Computed values

Experimentally, unstrained SrRuO3 (orthorhombic) has a saturation moment per atom of 0.28 μB (low temperature). Within AM05, tetragonal SRO (I4/mcm) (+1% strain applied along the [001] axis) is found to have a magnetic moment per atom of 0.32 μB/atom. Within HSE12s, CsCl-type CoSi (Pm-3m) is found to have a magnetic moment per atom of 0.47 μB/atom. CoMn (Pm-3m) was studied in HSE12, where its magnetic moment per atom equals 2.90 μB/atom. Zn3CoN (P4/mmm) (+2% uniaxial strain along [001]) was studied in SCAN+rVV10, where its magnetic moment per atom equals 0.17 μB/atom. Within MS2, CrNb (Pm-3m) (same cell size and shape as TiNb) is found to have a magnetic moment per atom of 0.43 μB/atom. Within rMS-RPBEl, AlNiF6 (R-3) is found to have a magnetic moment per atom of 0.12 μB/atom. V4SiSe8 (F-43m) was studied in HSE, where its magnetic moment per atom equals 0.36 μB/atom. Within SOGGA, Na2CoSnO4 (P2/m) is found to have a magnetic moment per atom of 0.38 μB/atom. Within LDA+U, RuCoPbO6 (P312) (at p = 2 GPa) is found to have a magnetic moment per atom of 0.08 μB/atom. Within DFT-LDA, MnZn5 (Cmmm) is found to have a magnetic moment per atom of 0.36 μB/atom. Within r²SCAN, Co4Al3Ge (P4/mmm) is found to have a magnetic moment per atom of 0.21 μB/atom. Cu2NiSiO4 (P2/m) (-1.6% strain applied along the [001] axis) was studied in GGA-PBEsol, where its magnetic moment per atom equals 0.25 μB/atom. Within AM05, Na3MnH6 (R-3) (-3.6% (11-20) biaxial strain, out-of-plane dimension fixed) is found to have a magnetic moment per atom of 0.20 μB/atom. Y3Co2Ga (P4/mmm) was studied in r²SCAN (remark: doubtful), where its magnetic moment per atom equals 0.24 μB/atom. CrGa2O4 (P-3m1) was studied in rVV10, where its magnetic moment per atom equals 0.48 μB/atom. Gd2Rh6BC (Fm-3m) was studied in GGA-PBEsol, where its magnetic moment per atom equals 1.39 μB/atom. Within r²SCAN, PrCoCuB2 (F222) is found to have a magnetic moment per atom of 0.57 μB/atom. Ti4Co3Cu (Pmmm) (+4.5% shear strain between [100] and [010]) was studied in vdW-DF2, where its magnetic moment per atom equals 0.23 μB/atom. NiPtBr6 (R-3) was studied in vdW-DF-cx (remark: not the ground state), where its magnetic moment per atom equals 0.26 μB/atom. Within HSE, VCo3Al2 (P4/mmm) (remark: doubtful: the cell isn't fully relaxed) is found to have a magnetic moment per atom of 0.45 μB/atom. Within HISS, Ti3AuN (Pm-3m) (+2% (001) biaxial strain) (remark: doubtful: the cells may be in different spin or electronic states, so their differences needn't come from the stated change) is found to have a magnetic moment per atom of 0.32 μB/atom. Within HSE, PrMn2GeSi (I4mm) is found to have a magnetic moment per atom of 2.06 μB/atom. BaMnSO (P21/m) (+2% (010) biaxial strain, out-of-plane dimension fixed) was studied in HSE, where its magnetic moment per atom equals 0.00 μB/atom. Within r²SCAN, Fe2IrZn (P4/mmm) is found to have a magnetic moment per atom of 1.61 μB/atom. In experiments on unstrained Ni0.5Pt0.5 (alloy, Fm-3m), the saturation moment per atom is 0.22 μB (average moment per atom). Within optB86b-vdW, PtNi (R-3m) (-0.5% (11-20) biaxial strain) is found to have a magnetic moment per atom of 0.48 μB/atom. ScCo4Zn (F-43m) (+4.5% strain applied along the [111] axis) was studied in HSE, where its magnetic moment per atom equals 1.16 μB/atom. CoNiAgIr (Pmm2) was studied in MS-PBEl, where its magnetic moment per atom equals 0.85 μB/atom. Hf2CrN (Immm) was studied in r²SCAN (remark: doubtful: the run may have ended in a false, metastable or unconverged electronic or spin state), where its magnetic moment per atom equals 0.24 μB/atom. Within HSE, W3VN4 (P3m1) is found to have a magnetic moment per atom of 0.13 μB/atom. Within r²SCAN, Zr4VCr3Ge4 (C2/m) (remark: doubtful) is found to have a magnetic moment per atom of 0.05 μB/atom. Within HSE12s, cubic double perovskite Sr2MnWO6 is found to have a magnetic moment per atom of 0.50 μB/atom. Within HSE, Ir2Cu2Ni (R-3m) is found to have a magnetic moment per atom of 0.20 μB/atom.